{"formula": "Ga3PSb2", "sg": "P3m1, No. 156", "case": "under an applied pressure of 3 GPa", "xc": "GGA-PBE", "unit-cell parameter a [Å]": 4.141, "lattice parameter c [Å]": 20.55, "density [g/cm³]": 5.264, "nearest-neighbor distance averaged over all atoms [Å]": 2.504, "shortest bond length from Sb to its first coordination sphere [Å]": 2.582, "largest Sb–ligand distance in the first coordination shell [Å]": 2.656}
{"formula": "CsSnIBr2", "sg": "P4/mmm", "case": "+1% uniaxial strain along [110]", "xc": "r²SCAN", "unit-cell parameter a [Å]": 5.859, "lattice parameter c [Å]": 6.255, "density [g/cm³]": 4.164, "nearest-neighbor distance averaged over all atoms [Å]": 3.205, "shortest bond length from Sn to its first coordination sphere [Å]": 2.929, "largest Sn–ligand distance in the first coordination shell [Å]": 3.128}
{"formula": "magnesium zinc oxide MgZn5O6", "sg": "P3m1, No. 156", "case": "uniaxial [1-100] strain of -1%", "xc": "HSE06@PBE", "calculated E_gap [eV]": 2.8}
{"formula": "lead zinc sulfide PbZnS2", "sg": "R-3m, No. 166", "xc": "DFT-LDA", "remark": "without LO-TO splitting", "ω_max(Γ) [1/cm]": 323}
{"formula": "lithium iron cobalt oxide Li2FeCoO4", "sg": "R-3m, No. 166", "xc": "GGA-PBEsol", "remark": "doubtful: the cells may be in different spin or electronic states, so their differences needn't come from the stated change", "largest local magnetic moment (spin contribution) [μ_B]": 0.869, "structural energy difference relative to the C2/m form [meV atom⁻¹]": -58.23}
{"formula": "barium hafnium tin oxide Ba3HfSn2O9", "sg": "P4/mmm, No. 123", "xc": "HSE06@PBE", "calculated E_gap [eV]": 3.3}
{"formula": "tantalum tin sulfide TaSnS4", "case": "2D sheet", "xc": "GGA-PBE", "DOS within ~0.2 eV of EF [states/eV per atom]": 0.426}
{"formula": "LiPN2", "sg": "I-42d", "xc": "optB88-vdW", "volume [Å³/atom]": 9, "experiment": "volume 9.31 Å³/atom (diffraction)"}
{"formula": "Bi2RuFeO6", "sg": "R3", "case": "+1.5% uniaxial strain along [0001]", "xc": "GGA-PBE", "unit-cell parameter a [Å]": 5.645, "lattice parameter c [Å]": 14.04, "density [g/cm³]": 8.625, "nearest-neighbor distance averaged over all atoms [Å]": 2.084, "shortest bond length from Fe to its first coordination sphere [Å]": 1.978, "largest Fe–ligand distance in the first coordination shell [Å]": 2.195}
{"formula": "SnSiC2", "sg": "P6_3mc, No. 186", "xc": "GGA-PBE", "orientationally averaged effective hole mass (harmonic average) [mₑ]": 0.485}
{"formula": "copper iron cobalt oxide Cu3Fe2CoO6", "sg": "C2/m, No. 12", "xc": "PBE+U", "net magnetization [μB/atom]": 1.0}
{"formula": "niobium zirconium oxide NbZrO4", "sg": "P-4m2, No. 115", "case": "-1.2% (001) biaxial strain", "xc": "SevenNet-0 (machine-learned potential)", "volume [Å³/atom]": 11}
{"formula": "SnSi5C2Ge4", "sg": "Cm, No. 8", "case": "uniaxial strain ∥ [100]: +2.4%, transverse dimensions constant", "xc": "GGA-PBE", "DOS within ~0.4 eV of EF [states/eV per atom]": 0.071, "strain-induced change in total energy [meV atom⁻¹]": 5.120, "stress along the uniaxial loading direction (positive for tension) [GPa]": 3.691}
{"formula": "Ge4Si", "sg": "R-3m, No. 166", "xc": "GGA-PBE", "calculated minimum direct band gap [eV]": 0.338, "experiment": "Si0.2Ge0.8 (hexagonal (lonsdaleite, 2H) random alloy, P63/mmc): band gap 0.57 eV (nanostructure, 4 K, photoluminescence)"}
{"formula": "fcc yttrium trihydride", "case": "-1.2% (001) biaxial strain", "xc": "PET-OMat-S (machine-learned potential)", "strain-induced change in total energy [meV atom⁻¹]": 0.229, "average in-plane stress (tensile positive) [GPa]": -0.339}
{"formula": "BaSrTi2O6", "sg": "Pm", "xc": "GGA-PBE", "unit-cell parameter a [Å]": 4.041, "lattice parameter b [Å]": 3.959, "lattice parameter c [Å]": 8.073, "density [g/cm³]": 5.357, "nearest-neighbor distance averaged over all atoms [Å]": 2.060, "lattice angle β of the conventional cell [deg]": 90.39}